revTPSS predicts that InCo3BiS2 (R-3m) (ε_biax = +3% in the (0001) plane) has a magnetic moment of 0.1 μB per atom.
DFT-PBEsol gives Pt5CoSi2Ge (Amm2) a magnetic moment of 0.0 μB per atom.
DFT-PBEsol predicts that CoGe (Pm-3m) (on the lattice of RuGe) has a magnetic moment of 0.4 μB per atom.
optB86b-vdW+U gives H2CoO2 (C2/m) a magnetic moment of 0.0 μB per atom.
PBE+D3(BJ) gives NbReSe2Te2 (P3m1) a magnetic moment of 0.0 μB per atom.
DFT (LDA) predicts that V2Ag4GaSi (R-3m) (at the lattice parameters of Mn2Ag4GaSi) has a magnetic moment of 0.6 μB per atom.
rSCAN predicts that beta-CrPO4 (Cmcm) (remark: not the ground state) has a magnetic moment of 0.5 μB per atom.
SCAN predicts that Zr3CrN4 (Pm-3m) has a magnetic moment of 0.4 μB per atom.
DFT-PBEsol predicts that VTi2ZrN4 (P2/m) has a magnetic moment of 0.1 μB per atom.
DFT-PBEsol predicts that Ni (ε_biax = +1.5% in the (001) plane, all other strains zero) has a magnetic moment of 0.7 μB per atom. As measured, unstrained Ni (Fm-3m) has a saturation moment per atom of 0.6 μB (bulk value).
LDA (VWN) gives CrPtS4 (P2/m) a magnetic moment of 0.4 μB per atom.
DFT-PBE gives TiNb2MoCo8 (P-4m2) (ε_biax = -2% in the (100) plane) a magnetic moment of 0.3 μB per atom.
DFT-PBE gives NiFe (R-3m) (ε_biax = +0.5% in the (0001) plane) a magnetic moment of 1.6 μB per atom. When unstrained Fe0.5Ni0.5 (alloy, Fm-3m) is measured, the saturation moment per atom is 1.56 μB (single crystal, 300 K, disordered, volume magnetization).
DFT-PBE gives VO2 (P21/c) (on the lattice of HfO2) a magnetic moment of 0.3 μB per atom.
DFT-PBE predicts that Fe2CoNi (Cmmm) has a magnetic moment of 1.8 μB per atom.
DFT-PBE predicts that CrMoN2 (R-3m) (at the lattice parameters of TiMoN2) has a magnetic moment of 0.7 μB per atom.
DFT-PBEsol gives CoPdCu (P-3m1) (ε_biax = -1.5% in the (0001) plane) a magnetic moment of 0.6 μB per atom.
revPBE gives calcite-type VBO3 (ε_biax = -0.5% in the (0001) plane) a magnetic moment of 0.4 μB per atom. Experiment gives unstrained VBO3 (R-3c) a saturation moment per atom of 0.362 μB (single crystal, static magnetisation).
LDA (VWN) predicts that spinel HgCr2S4 has a magnetic moment of 0.8 μB per atom. Experimentally, HgCr2S4 (Fd-3m) has a saturation moment per atom of 0.757 μB (spinel, 4 K).
DFT-r2SCAN predicts that Ni3Pd (Pmmn) (spin-polarized, FM) has a magnetic moment of 0.7 μB per atom. In the lab, Ni0.75Pd0.25 (alloy, Fm-3m) shows a saturation moment per atom of 0.59 μB.
SCAN gives PrHg2 (P6/mmm) (+1.2% shear strain between [1-100] and [0001]) (remark: not the ground state; doubtful: it relaxed to a cell whose proportions differ from the given one's by over 8%) a magnetic moment of 0.9 μB per atom.
DFT-PBEsol predicts that antiperovskite Fe3GaN (Pm-3m) (spin-polarized, FM) has a magnetic moment of 1.0 μB per atom.
DFT-r2SCAN predicts that ScV3As5 (P-62m) has a magnetic moment of 0.4 μB per atom.
DFT-PBEsol gives HgBa2FeO4 (P4/mmm) a magnetic moment of 0.4 μB per atom.